First-principles data

As measured, BaFeSi4O10 (P4/ncc) has a volume of 14.19 Å³/atom (diffraction). At the PBE level, gillespite I (BaFeSi4O10) shows a mean atomic volume of 14.8 Å^3/atom. Experiment gives PbMoO4 (I41/a) a volume of 14.88 Å³/atom (diffraction). At the PBEsol level, wulfenite (PbMoO4) shows a mean atomic volume of 14.7 Å^3/atom.